Fe₂NiPt₃ (C2/m, #12)
functional: hybrid DFT (HSE06)
atomic volume: 14.0 A^3/atom

IrRhZnGa (F-43m), +3% biaxial strain in the (110) plane
functional: TM
atomic volume: 13.9 A^3/atom

MgSb₂ (Pna2₁, #33)
functional: optPBE-vdW
atomic volume: 37.1 A^3/atom

Rh₄SSc₄Te₃ (P4̄3m, #215)
functional: DFT (PBEsol)
atomic volume: 19.3 A^3/atom

LaMg₄Y (F4̄3m, #216)
functional: r2SCAN+SOC
atomic volume: 27.1 A^3/atom

InMgNO (Pmc2₁, #26)
functional: DFT (PBEsol)
atomic volume: 13.9 A^3/atom

VHfTaO6 (P42nm)
functional: PET-OMat-S (machine-learned potential)
atomic volume: 11.9 A^3/atom

CoSiY (P4/nmm, #129)
functional: SOGGA
atomic volume: 16.7 A^3/atom

3C-silicon carbide (F4̄3m, #216), +1.5% biaxial strain in the (111) plane
functional: PET-OMat-S (machine-learned potential)
atomic volume: 10.8 A^3/atom
measured: unstrained SiC (F-43m): volume 10.35 Å³/atom (diffraction)

CCuTi₂ (P6₃/mmc, #194)
functional: r2SCAN+SOC
atomic volume: 12.9 A^3/atom

HfMoNiSi₂ (I4̄m2, #119)
functional: r2SCAN+rVV10
atomic volume: 14.9 A^3/atom

NaLi2As (Fm-3m)
functional: MS2
atomic volume: 16.2 A^3/atom

half-Heusler HfIrAs (F-43m)
functional: DFT (PBEsol)
atomic volume: 18.7 A^3/atom

AuBaGa₂Zn (I4̄m2, #119)
functional: PET-MAD-S 1.6 (machine-learned potential)
atomic volume: 22.3 A^3/atom

chalcopyrite BCuS₂
functional: DFT (LDA)
atomic volume: 13.5 A^3/atom

AsF₄K (C2, #5), +0.75% biaxial strain in the (001) plane
functional: r2SCAN+D3(BJ)-ATM
atomic volume: 16.8 A^3/atom

In3AlS6 (Cm)
functional: DFT (LDA)
atomic volume: 21.5 A^3/atom

Cu7Te (Fm-3m)
functional: DFT (PBEsol)
atomic volume: 12.9 A^3/atom

AlTa₅ (Cmmm, #65)
functional: PET-MAD-S 1.6 (machine-learned potential)
atomic volume: 17.6 A^3/atom

Mg₂Te₅Zn₃ (I4̄m2, #119)
functional: r2SCAN+D3(BJ)
atomic volume: 30.1 A^3/atom

InSc₂Zn (P4/mmm, #123)
functional: hybrid DFT (HSE06)
atomic volume: 20.5 A^3/atom

Cu₂O₂Sr (I4₁/amd, #141)
functional: DFT (PBEsol)
atomic volume: 14.3 A^3/atom

AgHfPt (I4mm, #107)
functional: DFT (r2SCAN)
atomic volume: 17.7 A^3/atom

Cd₅S₃Te₂ (I4̄m2, #119), -1.5% uniaxial strain along [001]
functional: optB88-vdW
atomic volume: 29.5 A^3/atom

3R-copper indium oxide
functional: PBEsol+D3
atomic volume: 13.6 A^3/atom
measured: volume 13.60 Å³/atom (diffraction)

W3TaSi2C6 (P3m1)
functional: MACE-MPA-0 (machine-learned potential)
atomic volume: 12.1 A^3/atom

XeF2 (I4/mmm), at 6 GPa
functional: rVV10
atomic volume: 17.1 A^3/atom

Al₄Co₆NbTa (I4/mmm, #139), -1.5% biaxial strain in the (001) plane
functional: DFT (PBEsol)
atomic volume: 11.8 A^3/atom

LiYSSe (R3m)
functional: PET-OMAD-S+D3(BJ) (machine-learned potential)
atomic volume: 19.8 A^3/atom

Be₂Bi₃SbSi₂ (C2, #5)
functional: hybrid DFT (HSE06)
atomic volume: 26.2 A^3/atom

CsRb₃SeTe (I2₁2₁2₁, #24)
functional: B3PW91
atomic volume: 50.5 A^3/atom

ScNbO₄ (scandium niobate) (Cmc2₁, #36)
functional: TM
atomic volume: 12.6 A^3/atom